DFT results

formula	symmetry	case	theory	remark	maximum zone-center phonon frequency (no LO-TO splitting) [1/cm]	lab value
MgHgZnTe3	P3m1	-4.5% biaxial strain in the (0001) plane, other dimensions held	PBE	without LO-TO splitting	289	-
Cd₂BeS₂Se	P3m1	-	PBE	without LO-TO splitting	576	-
wurtzite mercury telluride	P6₃mc	(112̄0) in-plane biaxial strain of -0.75%	PET-MAD-S 1.6+D3(BJ) (machine-learned potential)	without LO-TO splitting	145	HgTe (zinc blende, F-43m): highest zone-centre phonon = 116 cm⁻¹ (film, 1.5 K, resonant Raman scattering)
Ga₂S₂Se	Imm2	(100) in-plane biaxial strain of -1.2%	PBE	without LO-TO splitting	335	-
TiSnPb₂O₆	Pmm2	-	r2SCAN	without LO-TO splitting	722	-
rock-salt SrS	Fm-3m	+3% uniaxial strain along [001]	PBEsol	without LO-TO splitting	189	unstrained SrS (Fm-3m): zone-centre TO phonon = 185 cm⁻¹
MoTiS₄	P6̄m2	-	GFN1-xTB (tight binding)	doubtful: it relaxed to a cell whose proportions differ from the given one's by over 8%; without LO-TO splitting	396	-
AlNaSiO₄	P6₃	-	SevenNet-l3i5 (machine-learned potential)	without LO-TO splitting	1103	-
CoOs	Pm3̄m	-	PBEsol	without LO-TO splitting	212	-
zincblende aluminum arsenide	-	-	PBEsol	without LO-TO splitting	353	highest zone-centre phonon = 363 cm⁻¹ (zinc blende, Raman)
L12 Pd3Fe	Pm-3m	-	PBEsol	without LO-TO splitting	225	-
alpha-cristobalite silica	-	+1% axial strain in the [110] direction	PBE	without LO-TO splitting	1175	unstrained SiO2 (P41212): highest zone-centre phonon = 1196 cm⁻¹ (powder, infrared spectroscopy)
rock-salt ZrC	Fm-3m	-	PBE	without LO-TO splitting	416	zone-centre TO phonon = 13 THz (zone-centre optical mode, TO and LO not distinguished)
wurtzite silicon carbide	-	(0001) in-plane biaxial strain of -1.5%	PBEsol	without LO-TO splitting	842	unstrained SiC (3-layer polytype, F-43m): highest zone-centre phonon = 795 cm⁻¹ (Raman)
ordered Mg₀.₅Cd₀.₅Te	P4̄m2	-1.2% axial strain in the [001] direction	PBEsol	without LO-TO splitting	254	-
rutile GeO2	P42/mnm	at 5 GPa	PBE	without LO-TO splitting	816	GeO2 (rutile, P42/mnm) at ambient pressure: highest zone-centre phonon = 870 cm⁻¹ (B2g Raman)
Sb₂S₃ (antimony sulfide)	R3̄m	(0001) plane strained biaxially by +1.5%, remaining dimensions unchanged	LDA	without LO-TO splitting	281	-
ordered W₀.₅Mo₀.₅Se₂	Pmmn	+1% axial strain in the [010] direction	MACE-MPA-0+D3(BJ) (machine-learned potential)	without LO-TO splitting	321	-
CdS (cadmium sulphide)	P6₃mc	-	r2SCAN	without LO-TO splitting	296	CdS (F-43m): highest zone-centre phonon = 246 cm⁻¹ (film, 4.1 nm, 100 K, in situ resonant Raman)
GeSi3	P3m1	+1% biaxial strain in the (10-10) plane	Tersoff (force field)	without LO-TO splitting	512	Si0.75Ge0.25 (diamond-type random alloy, Fd-3m): highest zone-centre phonon = 502 cm⁻¹ (film, 300 K, Raman scattering)
K2NiF4-type ZrBa₂S₄	-	(001) plane strained biaxially by +1%, remaining dimensions unchanged	PET-OMAD-S (machine-learned potential)	without LO-TO splitting	343	-
Ga4TeSe2S	P3m1	-	PBE+D3(BJ)	without LO-TO splitting	309	-
AgCo₃W₂	R3̄m	-	EAM (force field)	without LO-TO splitting	403	-
NiPdCoFe	Pmmm	-	PET-OMat-S (machine-learned potential)	without LO-TO splitting	255	-